DFT results

1. YLiK2F6 (Fm-3m): r²SCAN calculated E_g 7.84 eV
2. Li6B5C7 (P-62m): GGA-PBE incompressibility 160 GPa
3. NaCaCd3Tl (P63mc): r²SCAN net magnetization 0.00 μB per atom
4. K7Rb2Cl11 (P-1): r2SCAN+rVV10 cell volume per atom 31.7 Å3/atom
5. SnPtPrLi (Cmc2_1): r²SCAN (remark: 4f levels left out) calculated E_g 0.00 eV
6. TaAl2O5F (C2/m): r2SCAN+D4 density ρ 5.20 g/cm^3
7. Fe2KP2 (I4/mmm): r²SCAN density ρ 3.61 g/cm^3, energy above the convex hull of competing phases -58 meV atom⁻¹, atomisation energy per atom 3.89 eV atom⁻¹
8. Fe3O7PH (P1): r2SCAN+U+rVV10 cell volume per atom 10.7 Å3/atom
9. IrNiMg2O6 (R3): r2SCAN+U calculated E_g 0.47 eV
10. BiOF (P-62m): HSE calculated E_g 2.05 eV [observed: BiOF (P4/nmm): optical gap 3.67 eV (from a Tauc plot for an indirect gap, at an unstated temperature, by diffuse reflectance, on a powder)]
11. Hg3CdSe4 (I-42m): r2SCAN+rVV10 density ρ 7.41 g/cm^3, energy above the convex hull of competing phases 22 meV atom⁻¹, atomisation energy per atom 2.15 eV atom⁻¹
12. TaHfSi (Pnma): r²SCAN E_f -0.74 eV atom⁻¹
13. SrNa2SiO4 (P2_13): r²SCAN cell volume per atom 14.2 Å3/atom
14. TlScZrS6 (C2/c): HSE calculated smallest direct band-gap energy E_g,dir 1.90 eV
15. Pu2C3-type Y2C3: GGA-PBE net magnetization 0.00 μB per atom
16. CrCl (Fm-3m): HSE E_g (HSE06) 0.06 eV